CdTa₂O₆ (P4₂/mnm, #136) was studied in r2SCAN, where its average volume per atom equals 12.4 Å^3/atom.
ZnTiO₃ (Imma, #74) was studied in a hybrid's calculation of manganese's light (HSE06 ΔSCF on r2SCAN+U's structure, scaled to measurement), where its photon energy of Mn(II) emission equals 2.34 eV.